Computed values

MnO$_{2}$ in P4$_{2}$nm | PBE+U | computed band-gap energy 0.7 eV; vs measured: MnO2 (P42/mnm): band gap 0.26 eV (powder)
KLaSn2O6 in P4/mmm | DFT-PBEsol | computed band-gap energy 1.5 eV
Sc$_{2}$Se$_{2}$Te, two-dimensional (2D) nanosheet, -0.75% in-plane biaxial strain | HSE03 | computed band-gap energy 1.0 eV
Hf$_{4}$Al$_{2}$CN in P$\bar{3}$m1, (0001) biaxial strain, ε = -1.6% | DFT-PBE | computed band-gap energy 0.0 eV
TiSiO$_{4}$ in Pmma, (001) biaxial strain, ε = +0.75% | vdW-DF-cx | computed band-gap energy 3.4 eV
HfSi$_{3}$O$_{8}$ in P$\bar{4}$ | PBE0 | computed band-gap energy 7.3 eV
rock salt NaF in Fm$\bar{3}$m, (001) biaxial strain, ε = +2% | HSE06@PBE | computed band-gap energy 8.5 eV; vs measured: unstrained NaF (Fm-3m): band gap 11.9 eV
cubic perovskite CsPbI$_{3}$ | PBE0@PBE (remark: doubtful: the k-mesh, or the interpolation on it, may be too coarse) | computed band-gap energy 2.5 eV
A15 Nb$_{3}$Sb, (111) biaxial strain, ε = -2% | r2SCAN+rVV10 | computed band-gap energy 0.0 eV; vs measured: unstrained Nb3Sb (A15, Pm-3n): band gap 0 eV (a metal, no gap)
Li$_{2}$LuCl$_{5}$ in I4/m, -2.25% uniaxial deformation along [110] | DFT (LDA) | computed band-gap energy 4.6 eV
WSSe, two-dimensional (2D) nanosheet | DFT-HSE06 | computed band-gap energy 2.2 eV
TaWSe$_{4}$ in P$\bar{3}$m1, under biaxial strain of +1% in the (0001) plane, other dimensions fixed | rev-vdW-DF2 | computed band-gap energy 0.0 eV
RuFe$_{2}$Pt in P4/mmm | optB88-vdW | computed band-gap energy 0.0 eV
Co$_{4}$TiAl$_{3}$ in Im$\bar{3}$m | DFT-PBE | computed band-gap energy 0.0 eV
TlGaSeTe, two-dimensional (2D) nanosheet | HSE06@PBE | computed band-gap energy 1.9 eV
AlCl3, sheet | HSE06@PBE | computed band-gap energy 7.0 eV
HfZrO$_{4}$ in P$\bar{4}$m2, under biaxial strain of +1.6% in the (001) plane, other dimensions fixed | DFT (LDA) | computed band-gap energy 3.9 eV
InGa$_{2}$AlO$_{6}$ in Cm, (010) biaxial strain, ε = +1.5% | optB88-vdW | computed band-gap energy 1.8 eV
ScB$_{5}$N$_{6}$ in R32, under 1 GPa | DFT (LDA) | computed band-gap energy 2.1 eV
Lu$_{2}$Si$_{2}$O$_{7}$ in Fd$\bar{3}$m, -1% uniaxial deformation along [110] | HSE06@PBE | computed band-gap energy 7.2 eV; vs measured: unstrained Lu2Si2O7 (C2/m): optical gap 7.15 eV (10 K, exciton peak in synchrotron VUV luminescence excitation)
KAlO$_{2}$ in Fd$\bar{3}$m, in the unit cell of RbAlO$_{2}$ | DFT-PBE | computed band-gap energy 2.9 eV
CdSiAs$_{2}$ in P3m1, under 2 GPa | PBE+D3(BJ) | computed band-gap energy 0.0 eV; vs measured: CdSiAs2 (I-42d) at ambient pressure: band gap 1.6 eV
VWN2 in P-6m2 | SCAN | computed band-gap energy 0.0 eV
PtNi$_{3}$GeSi$_{3}$ in Pm, (010) biaxial strain, ε = +1.5% | DFT-PBEsol | computed band-gap energy 0.0 eV
Ge$_{2}$InBiTe$_{5}$ in P3m1 | DFT-PBE | computed band-gap energy 0.0 eV
In$_{4}$AsN$_{3}$ in P$\bar{4}$3m, +2.25% uniaxial deformation along [111] | DFT (LDA) | computed band-gap energy 0.0 eV
MgPbO2 in P4mm | HSE06@PBE | computed band-gap energy 2.8 eV
Ba$_{2}$Al$_{4}$AsP$_{3}$ in P2$_{1}$, -1% uniaxial deformation along [100] | DFT-PBE (remark: doubtful: the k-points may have missed a band edge, or a crossing of bands) | computed band-gap energy 1.0 eV
TiS in P$\bar{6}$m2, +1% uniaxial deformation along [0001] | DFT-PBEsol | computed band-gap energy 0.0 eV
Al$_{8}$P$_{5}$As$_{3}$ in Pm | HSE06@PBE | computed band-gap energy 2.4 eV
Cd$_{3}$S$_{2}$Se in C2 | PBE+D3 | computed band-gap energy 0.4 eV
TaPF in P3m1, +1% uniaxial deformation along [1$\bar{1}$00] | DFT (LDA) | computed band-gap energy 0.0 eV